Experiment gives In2S3 (tetragonal defect spinel, I41/amd) a highest zone-centre phonon of 367 cm⁻¹ (Raman scattering). According to GGA-PBEsol, In2S3 in #167 (remark: without LO-TO splitting) has a highest optical phonon frequency at Γ of 334 cm-1. According to DFT-LDA, Au2WS4 in I-42m (remark: without LO-TO splitting) has a highest optical phonon frequency at Γ of 436 cm-1. According to GGA-PBEsol, Eu2PdCuP2 in #187 (at the lattice parameters of Ca2PdCuP2) (remark: without LO-TO splitting) has a highest optical phonon frequency at Γ of 368 cm-1. At the GGA-PBEsol level, Ta2FeCoPd4 in #65 (remark: without LO-TO splitting) shows a highest optical phonon frequency at Γ of 255 cm-1. At the GFN1-xTB (tight binding) level, SiGe5 in #44 (remark: without LO-TO splitting) shows a highest optical phonon frequency at Γ of 311 cm-1. According to r²SCAN, ordered Ge0.375Si0.625 in #160 (remark: without LO-TO splitting) has a highest optical phonon frequency at Γ of 495 cm-1. According to PET-OMat-S (machine-learned potential), Cd3ZnTe3S in Pmm2 (+2% uniaxial strain along [001]) (remark: without LO-TO splitting) has a highest optical phonon frequency at Γ of 236 cm-1. At the HSE level, Na3In3SeS5 in #157 (external pressure of 0.5 GPa) (remark: without LO-TO splitting) shows a highest optical phonon frequency at Γ of 287 cm-1. At the WC level, Sr2CN2F2 in #164 (remark: without LO-TO splitting) shows a highest optical phonon frequency at Γ of 2119 cm-1. At the CHGNet 0.3.0+D3(BJ) (machine-learned potential) level, RbKZnSn in #11 (remark: doubtful: it relaxed to a cell whose proportions differ from the given one's by over 8%; without LO-TO splitting) shows a highest optical phonon frequency at Γ of 171 cm-1. According to r2SCAN+rVV10, ordered PtS1.5Se0.5 in #6 (at the lattice parameters of Sn2S3Se) (remark: without LO-TO splitting) has a highest optical phonon frequency at Γ of 324 cm-1. At the r²SCAN level, In5As3SO2 in #25 (+1.6% [100] uniaxial strain, lateral dimensions fixed) (remark: without LO-TO splitting) shows a highest optical phonon frequency at Γ of 506 cm-1. At the WC level, Sr2Ge in #225 (remark: without LO-TO splitting) shows a highest optical phonon frequency at Γ of 119 cm-1. At the HSE level, layered LiMoO2 in #166 (remark: without LO-TO splitting) shows a highest optical phonon frequency at Γ of 680 cm-1. At the GGA-PBEsol level, In4NP3 in #38 (remark: without LO-TO splitting) shows a highest optical phonon frequency at Γ of 444 cm-1. At the PET-MAD-S 1.6 (machine-learned potential) level, K2CaH3F in #71 (under biaxial strain of +1% in the (001) plane) (remark: without LO-TO splitting) shows a highest optical phonon frequency at Γ of 1256 cm-1. At the r²SCAN level, Mg2GaSi in Amm2 (-0.75% uniaxial strain along [100]) (remark: without LO-TO splitting) shows a highest optical phonon frequency at Γ of 348 cm-1. According to vdW-DF-cx, MgNi2Ga in #123 (remark: without LO-TO splitting) has a highest optical phonon frequency at Γ of 348 cm-1. At the r²SCAN level, TlBiS2 in #160 (remark: without LO-TO splitting) shows a highest optical phonon frequency at Γ of 248 cm-1. According to PET-MAD-S 1.6 (machine-learned potential), TlMgInCl6 in P312 (remark: without LO-TO splitting) has a highest optical phonon frequency at Γ of 288 cm-1. At the SevenNet-l3i5 (machine-learned potential) level, CsNdSe2 in #166 (remark: without LO-TO splitting) shows a highest optical phonon frequency at Γ of 145 cm-1. At the r²SCAN level, Tl2MgGeS4 in #121 (remark: without LO-TO splitting) shows a highest optical phonon frequency at Γ of 396 cm-1. At the r2SCAN+D3(BJ) level, MgAl2Se4 in #111 (remark: without LO-TO splitting) shows a highest optical phonon frequency at Γ of 424 cm-1. At the r²SCAN level, TiNbMoAl in P4mm (remark: without LO-TO splitting) shows a highest optical phonon frequency at Γ of 314 cm-1.